Simulation summary

r2SCAN+D3(BJ) predicts that a sheet of Ni2SnTe2 has a formation energy of -0.20 eV/atom. MACE-MPA-0 (machine-learned potential) predicts that trigonal YLu [P-3m1, no. 164] (superlattice with a 4 + 4 repeat) has a formation energy of 0.01 eV/atom. rSCAN gives cubic Sr2Rh [Fm-3m, no. 225] (remark: doubtful: it includes the strain energy of another functional's geometry) a formation energy of -0.10 eV/atom. PET-OMat-S (machine-learned potential) predicts that trigonal AuAlS2 [P3m1, no. 156] has a formation energy of -0.55 eV/atom. r²SCAN gives orthorhombic CrFePt2 [Pmm2, no. 25] (remark: not the ground state) a formation energy of -0.27 eV/atom. GGA-PBEsol predicts that orthorhombic TaAs [Pnma, no. 62] has a formation energy of -0.55 eV/atom. PET-OMat-S (machine-learned potential) predicts that HgZn2SeTe2 [C222] has a formation energy of -0.29 eV/atom. HSE gives hexagonal BaRh3Pb2 [P6/mmm, no. 191] a formation energy of -0.44 eV/atom. r²SCAN gives IrSn4 [Ccce] a formation energy of -0.15 eV/atom. vdW-DF-C09 predicts that cubic Lu3AlO [Pm-3m, no. 221] (remark: doubtful: it includes the strain energy of another functional's geometry) has a formation energy of -1.44 eV/atom. MACE-MPA-0 (machine-learned potential) gives hexagonal TlCuO2 [P6_3/mmc, no. 194] a formation energy of -0.72 eV/atom. GGA-PBEsol gives monoclinic SrNiCuAu [Pc, no. 7] (superlattice with a 2 + 2 repeat) a formation energy of -0.17 eV/atom. BEEF-vdW gives orthorhombic CdRu2P [Cmcm, no. 63] (remark: doubtful: it includes the strain energy of another functional's geometry) a formation energy of -0.26 eV/atom. vdW-DF-cx predicts that orthorhombic Mg5Cd5Y2 [Pmmm, no. 47] (superlattice with a 1 + 1 repeat) (remark: doubtful: it includes the strain energy of another functional's geometry) has a formation energy of -0.19 eV/atom. r²SCAN gives rhombohedral Ca4CdSn2 [R-3m, no. 166] a formation energy of -0.66 eV/atom. GGA-PBEsol gives hexagonal AuB2 [P6/mmm, no. 191] a formation energy of 0.68 eV/atom. r²SCAN gives orthorhombic Ti4InPb [Amm2, no. 38] (superlattice with a 1 + 1 repeat) a formation energy of -0.16 eV/atom. r²SCAN predicts that orthorhombic WPt [Pmma, no. 51] has a formation energy of -0.24 eV/atom. LDA predicts that tetragonal Ti6ZnSn [P4/mmm, no. 123] (superlattice with a 2 + 2 repeat) (remark: doubtful: it includes the strain energy of another functional's geometry) has a formation energy of -0.21 eV/atom. SCAN+rVV10 gives cubic perovskite BaZrO3 a formation energy of -3.74 eV/atom. When it is measured, the formation enthalpy is -1780 kJ/mol (298 K, Barin's thermochemical tables). GGA-PBEsol gives tetragonal FeCoGaGe [P4/nmm, no. 129] (superlattice with a 1 + 1 repeat) a formation energy of -0.20 eV/atom. PET-OMAD-S+D3(BJ) (machine-learned potential) predicts that triclinic In2H2SeS [P1, no. 1] (superlattice with a 1 + 1 repeat) (remark: doubtful: it relaxed to a cell whose proportions differ from the given one's by over 8%) has a formation energy of -0.31 eV/atom. vdW-DF-cx gives rhombohedral SbInO3 [R3c, no. 161] a formation energy of -1.54 eV/atom. PET-OMat-S (machine-learned potential) predicts that RhPt2Al2 [Cmmm] has a formation energy of -0.90 eV/atom. RPA@r2SCAN gives tetragonal VCr2 [I4/mmm, no. 139] a formation energy of -0.06 eV/atom. GGA-PBEsol gives delafossite CuAlO2 [R-3m] a formation energy of -2.11 eV/atom. HSE predicts that trigonal Li2Lu2Pd2SiGe [P3m1, no. 156] (superlattice with a 3 + 3 repeat) has a formation energy of -0.82 eV/atom. LDA gives tetragonal BaPdRuSi2 [I-4m2, no. 119] a formation energy of -0.69 eV/atom. r2SCAN+D4 predicts that rhombohedral Cd3MgSe2S2 [R3m, no. 160] (superlattice with a 4 + 4 repeat) (remark: doubtful: it includes the strain energy of another functional's geometry) has a formation energy of -0.97 eV/atom. r2SCAN+rVV10 predicts that wolframite-type MgWO4 has a formation energy of -2.70 eV/atom. Experimentally, MgWO4 (P2/c) has a formation enthalpy of -345.2 kcal/mol (298 K). vdW-DF-cx predicts that hexagonal NbTaGa [P6_3/mmc, no. 194] (remark: doubtful: it includes the strain energy of another functional's geometry) has a formation energy of -0.18 eV/atom. r²SCAN gives tetragonal LaRuIrAsSi [P4mm, no. 99] (superlattice with a 2 + 2 repeat) a formation energy of -0.96 eV/atom.